First-principles data

| crystal | space group | theory | result | experimental value |
|---|---|---|---|---|
| Tl2YCuTe3 | P63/mmc | PBEsol, at 300 K with vibrations | atomic volume at 300 K with phonon contributions (PBEsol) 30.67 Å^3/atom | - |
| CsHS | No. 129 | r2SCAN meta-GGA | volume 26.8 Å^3/atom | - |
| InTaOBr4 | No. 75 | r2SCAN meta-GGA | volume 29.2 Å^3/atom | - |
| BaAgRuO5 | No. 74 | r2SCAN meta-GGA | largest local moment 1.25 μ_B; magnetization 0.25 T; unsigned degree of spin polarisation at E_F 23 %; energy gain of the FM state over the most stable alternative spin configuration 20 meV per magnetic atom | - |
| LuTl3 | No. 139 | r2SCAN meta-GGA | ρ_calc 12.50 g/cm^3; E_compound − E_competing phases 52 meV per atom; crystal binding energy relative to isolated atoms 2.77 eV atom⁻¹; electronic density of states at the Fermi level N(E_F) 0.47 per eV per atom | - |
| BaIrIn2 | No. 63 | DFT (PBE) | ρ_calc 8.70 g/cm^3; E_compound − E_competing phases -1 meV per atom; crystal binding energy relative to isolated atoms 3.84 eV atom⁻¹; electronic density of states at the Fermi level N(E_F) 0.51 per eV per atom | - |
| TlFe2Se2 | No. 63 | r2SCAN meta-GGA | volume 21.8 Å^3/atom | - |
| CaCu2O4 | No. 88 | r2SCAN meta-GGA | net spin moment 0.00 μB per atom | - |
| ordered Mg0.5Cd0.5Te | No. 122 | DFT (PBE) | calculated direct band gap 1.45 eV | - |
| (C2H8N)2(Br2)Br2 | No. 12 | HSE06+D3 | net spin moment 0.00 μB per atom | - |
| CsScSnO4 | No. 12 | r2SCAN meta-GGA | shear modulus μ 30 GPa; Young's modulus 78 GPa | - |
| IrSeI | No. 12 | r²SCAN+rVV10 | volume 25.7 Å^3/atom | - |
| KNaCu2O4 | No. 63 | r²SCAN+rVV10 | ρ_calc 4.00 g/cm^3; E_compound − E_competing phases 19 meV per atom; crystal binding energy relative to isolated atoms 3.88 eV atom⁻¹ | - |
| Cr2SiO4 | No. 70 | PBE+U | volume 11.6 Å^3/atom | volume = 10.89 Å³/atom (diffraction) |
| SrCu2O3 | No. 65 | r2SCAN meta-GGA | ρ_calc 5.51 g/cm^3; E_compound − E_competing phases 5 meV per atom; crystal binding energy relative to isolated atoms 4.56 eV atom⁻¹ | - |
| CaBi2Ta2O9 | No. 42 | r2SCAN meta-GGA | volume 13.8 Å^3/atom | CaBi2Ta2O9 (Cmc21): volume = 13.21 Å³/atom (diffraction) |